Calculated properties

ordered AlP0.2As0.8 (Imm2, no. 44) by HSE06 => theoretical band gap E_g 2.1 eV
Sn3TiS7Se (R3m, no. 160) by rSCAN => theoretical band gap E_g 0.7 eV
CaSrGe2TeS3 (Pm, no. 6) by MS-B86bl => theoretical band gap E_g 1.2 eV
tetragonal zirconia by DD-RSH-CAM+SOC => theoretical band gap E_g 6.8 eV [lab value: band gap 5.8 eV (tetragonal)]
BeZnS2 (Pmn21) by HISS+SOC => theoretical band gap E_g 4.3 eV
BaS2 (barium disulfide) (Immm, no. 71) by PBE0-1/3 => theoretical band gap E_g 3.4 eV [lab value: BaS2 (C2/c): optical gap 2.7 eV (give or take 0.1, taken as an indirect gap, at room temperature, from a Tauc plot of transmittance, on a polycrystalline film)]
BiLi2SbSe4 (P2/m, no. 10), at the lattice parameters of Li2BiSbS4 by HSE06 => theoretical band gap E_g 1.1 eV
Fe2Co3Sn (P-3m1), on the lattice of Fe2Co3Ge by HSE06 => theoretical band gap E_g 0.0 eV
Ag4CoFePd6 (I4/mmm, no. 139) by r2SCAN (remark: not the ground state) => theoretical band gap E_g 0.0 eV
PtRu (Pmmn, no. 59) by HSE06 => theoretical band gap E_g 0.0 eV
Zn2MnBa2Sb2O2 (I4/mmm, no. 139) by HSE06 => theoretical band gap E_g 0.0 eV
MoSrF6 (C2/m, no. 12), -0.75% (100) biaxial strain by r2SCAN (remark: doubtful: it relaxed to a cell whose proportions differ from the given one's by over 8%) => theoretical band gap E_g 0.5 eV
MgB2C2 (Pnnm), +5.4% shear strain between [010] and [001] by SCAN0 => theoretical band gap E_g 3.1 eV
MgSrO2 (P4/nmm, no. 129), at the lattice parameters of BaMgO2 by DD-PBE0 => theoretical band gap E_g 5.2 eV
ordered CdSe0.2Te0.8 (I-4, no. 82) by PBE0-1/3 => theoretical band gap E_g 2.5 eV [lab value: CdSe0.2Te0.8 (alloy, F-43m): band gap 1.43 eV (photoluminescence)]
ZnCu2Ti3 (P4/mmm, no. 123) by HSE06 => theoretical band gap E_g 0.0 eV
SnCdBeSiP4 (I-4, no. 82) by TASK => theoretical band gap E_g 1.3 eV
AuIrMoV (Pmmm, no. 47), at the lattice parameters of VMoIrRh by PBEsol => theoretical band gap E_g 0.0 eV
Hf2ZrS4Te2 (P3m1), at 1 GPa by HSE03 => theoretical band gap E_g 0.0 eV
Ti2CSi (P63/mmc), +0.5% biaxial strain in the (0001) plane by LDA => theoretical band gap E_g 0.0 eV
orthorhombic LaGaO3 (Pnma), +3.6% shear strain between [100] and [010] by HSE06 => theoretical band gap E_g 5.4 eV [lab value: unstrained LaGaO3 (orthorhombic perovskite, Pnma): band gap 4.4 eV]
In2S (P-3m1) by HSE12s => theoretical band gap E_g 0.0 eV
FeBiB2O6 (R-3, no. 148), at the lattice parameters of YFeB2O6 by HISS => theoretical band gap E_g 3.7 eV
Sr2SeS2 (C2/m, no. 12), at the lattice parameters of Ba2SeS2 by r2SCAN => theoretical band gap E_g 1.5 eV